First-principles data

| Crystal | Symmetry | System | Functional | Result | experiment |
|---|---|---|---|---|---|
| Na2Ti7Cr2O19 | C2/m | - | PBE+U | a-axis lattice constant 12.34 Å; lattice constant b 3.795 Å; lattice constant c 15.70 Å; lattice parameter β (conventional cell) 104.8 degrees | - |
| orthorhombic AuCuSn2 | Pnnm, #58 | +1.5% (100) biaxial strain | DFT-PBE | a-axis lattice constant 5.281 Å; lattice constant b 7.522 Å; lattice constant c 4.455 Å; density 9.344 g/cc; average nearest-neighbor distance ⟨dNN⟩ 2.724 Å; shortest Au nearest-neighbour distance 2.640 Å | - |
| trigonal CGeSnTa | P3m1, #156 | at p = 3 GPa | DFT-PBEsol | a-axis lattice constant 3.242 Å; lattice constant c 15.74 Å; density 8.905 g/cc; average nearest-neighbor distance ⟨dNN⟩ 2.298 Å; shortest C nearest-neighbour distance 2.018 Å; maximum distance from C to its first-shell neighbors 2.214 Å | - |
| AlIn5As6 | Cm | - | DFT-PBEsol | a-axis lattice constant 7.358 Å; lattice constant b 12.75 Å; lattice constant c 7.361 Å; density 5.360 g/cc; average nearest-neighbor distance ⟨dNN⟩ 2.557 Å; lattice parameter β (conventional cell) 109.4 degrees | - |
| β-BiI | - | +1% (100) biaxial strain | r²SCAN+D3(BJ) | a-axis lattice constant 14.70 Å; lattice constant b 4.422 Å; lattice constant c 10.71 Å; density 6.751 g/cc; average nearest-neighbor distance ⟨dNN⟩ 3.086 Å; shortest I nearest-neighbour distance 3.115 Å | BiI (C2/m): a = 14.213, b = 4.423, c = 19.939 Å (single crystal, 295 K, single-crystal X-ray diffraction, on the paper's own axes) |
| AgBiNCl | R3m | at 1 GPa | rev-vdW-DF2 | a-axis lattice constant 3.617 Å; lattice constant c 20.39 Å; density 7.897 g/cc; average nearest-neighbor distance ⟨dNN⟩ 2.507 Å; shortest Cl nearest-neighbour distance 2.698 Å; maximum distance from Cl to its first-shell neighbors 2.698 Å | - |
| HfTaAl3C4 | P-6m2 | +0.8% uniaxial strain along [1-100] | DFT-PBEsol | a-axis lattice constant 3.310 Å; lattice constant c 21.64 Å; density 7.943 g/cc; average nearest-neighbor distance ⟨dNN⟩ 2.069 Å; shortest Ta nearest-neighbour distance 2.225 Å; maximum distance from Ta to its first-shell neighbors 2.423 Å | - |
| Cu2NiSn | Amm2 | -1.2% uniaxial strain along [010] | DFT-PBEsol | a-axis lattice constant 4.265 Å; lattice constant b 5.368 Å; lattice constant c 9.259 Å; density 9.541 g/cc; average nearest-neighbor distance ⟨dNN⟩ 2.563 Å; shortest Cu nearest-neighbour distance 2.503 Å | - |
| cubic AlGe2O6Ta | Fm-3m, #225 | at p = 8 GPa | DFT (LDA) | a-axis lattice constant 7.497 Å; density 7.080 g/cc; average nearest-neighbor distance ⟨dNN⟩ 1.999 Å; shortest Ge nearest-neighbour distance 2.651 Å; maximum distance from Ge to its first-shell neighbors 2.651 Å; volume change -3.435 % | - |
| Ag2FeSiO4 | Pc | - | PBE+U | a-axis lattice constant 5.632 Å; lattice constant b 5.709 Å; lattice constant c 8.723 Å; lattice parameter β (conventional cell) 128.0 degrees | - |
| orthorhombic Cu2O8SSe | Amm2, #38 | - | DFT-PBEsol | a-axis lattice constant 6.492 Å; lattice constant b 5.385 Å; lattice constant c 7.892 Å; density 4.406 g/cc; average nearest-neighbor distance ⟨dNN⟩ 1.640 Å | - |
| La2WO6 | R-3 | - | DFT-PBE | a-axis lattice constant 6.417 Å; lattice constant c 15.59 Å; density 4.997 g/cc; average nearest-neighbor distance ⟨dNN⟩ 2.027 Å | - |
| rhombohedral N2VZr | R-3m, #166 | at p = 8 GPa | DFT-r2SCAN | a-axis lattice constant 3.091 Å; lattice constant c 14.64 Å; density 6.999 g/cc; average nearest-neighbor distance ⟨dNN⟩ 2.138 Å; shortest V nearest-neighbour distance 2.112 Å; maximum distance from V to its first-shell neighbors 2.112 Å | - |
| Mg3ZnO4 | R-3m | -0.75% biaxial strain in the (10-10) plane | DFT-PBEsol | a-axis lattice constant 2.995 Å; lattice constant c 29.02 Å; density 4.494 g/cc; average nearest-neighbor distance ⟨dNN⟩ 2.095 Å; shortest Zn nearest-neighbour distance 2.121 Å; maximum distance from Zn to its first-shell neighbors 2.141 Å | - |
| rhombohedral ordered FeGe0.25Si0.75 | R3, #146 | +1% (0001) biaxial strain | DFT-PBEsol | a-axis lattice constant 6.362 Å; lattice constant c 7.734 Å; density 6.988 g/cc; average nearest-neighbor distance ⟨dNN⟩ 2.298 Å; shortest Fe nearest-neighbour distance 2.294 Å; maximum distance from Fe to its first-shell neighbors 2.780 Å | - |
| orthorhombic AgW2 | Fmmm, #69 | - | DFT-PBE | a-axis lattice constant 3.196 Å; lattice constant b 4.424 Å; lattice constant c 14.09 Å; density 15.86 g/cc; average nearest-neighbor distance ⟨dNN⟩ 2.725 Å; shortest W nearest-neighbour distance 2.723 Å | - |
| hexagonal MoReS2Se2 | P-6m2, #187 | +0.8% (0001) biaxial strain | PBE+D3(BJ) | a-axis lattice constant 3.178 Å; lattice constant c 12.46 Å; density 7.683 g/cc; average nearest-neighbor distance ⟨dNN⟩ 2.471 Å; shortest Se nearest-neighbour distance 2.534 Å; maximum distance from Se to its first-shell neighbors 2.534 Å | - |
| anatase (O2Ti) | - | +2.4% uniaxial strain parallel to [001] | DFT-PBEsol | a-axis lattice constant 3.746 Å; lattice constant c 9.781 Å; density 3.865 g/cc; average nearest-neighbor distance ⟨dNN⟩ 1.925 Å; shortest O nearest-neighbour distance 1.925 Å; maximum distance from O to its first-shell neighbors 2.003 Å | unstrained O2Ti (anatase, I41/amd): a = 3.785, c = 9.513 Å (powder, diffraction database), density = 3.894 g/cm³ (298 K) |
| tetragonal Al8Cu4Th | I4/mmm, #139 | - | DFT-PBEsol | a-axis lattice constant 8.832 Å; lattice constant c 5.111 Å; density 5.848 g/cc; average nearest-neighbor distance ⟨dNN⟩ 2.633 Å | - |
| Lu12MnFe2Pb2 | I4/mmm | - | DFT-PBE | a-axis lattice constant 9.595 Å; lattice constant c 9.274 Å | - |
| cubic CMgNi3 | Pm-3m, #221 | - | DFT-PBEsol | a-axis lattice constant 3.774 Å; density 6.563 g/cc; average nearest-neighbor distance ⟨dNN⟩ 2.043 Å; shortest Ni nearest-neighbour distance 1.887 Å; maximum distance from Ni to its first-shell neighbors 1.887 Å | a = 3.811 Å (295 K, time-of-flight neutron powder diffraction) |
| orthorhombic AlEr2Fe2Si4 | Cmce, #64 | - | DFT-PBE | a-axis lattice constant 5.293 Å; lattice constant b 14.72 Å; lattice constant c 7.272 Å | - |
| tetragonal O5TaV | I4mm, #107 | at p = 4 GPa | DFT-PBEsol | a-axis lattice constant 5.075 Å; lattice constant c 8.986 Å; density 4.476 g/cc; average nearest-neighbor distance ⟨dNN⟩ 1.782 Å; shortest Ta nearest-neighbour distance 1.859 Å; maximum distance from Ta to its first-shell neighbors 1.912 Å | - |
| HgZnSeTe | R3m | - | DFT-PBEsol | a-axis lattice constant 4.291 Å; lattice constant c 21.34 Å; density 6.920 g/cc; average nearest-neighbor distance ⟨dNN⟩ 2.593 Å; shortest Se nearest-neighbour distance 2.560 Å; maximum distance from Se to its first-shell neighbors 2.628 Å | - |